How well do first-principles methods describe NaPdPS4 (I4/mcm)?

Volume
- measured: 23.33 Å³/atom (diffraction)
- calculated, r2SCAN: 23.85 Å³/atom
- calculated, optB88-vdW: 23.56 Å³/atom
- calculated, PBE: 25.03 Å³/atom
- calculated, r2SCAN+D3(BJ)-ATM: 22.99 Å³/atom
- calculated, HSE12: 24.27 Å³/atom
- calculated, PBEsol: 23.1 Å³/atom
- calculated, r2SCAN+rVV10: 22.93 Å³/atom
- calculated, MACE-MPA-0 (machine-learned potential): 24.55 Å³/atom
- calculated, SCAN+rVV10: 22.75 Å³/atom
- calculated, HSE06: 24.54 Å³/atom

Lattice constant c
- measured: 12.231 Å (X-ray diffraction)
- calculated, r2SCAN: 12.36 Å

Lattice constant a
- measured: 7.307 Å (diffraction)
- calculated, r2SCAN: 7.35 Å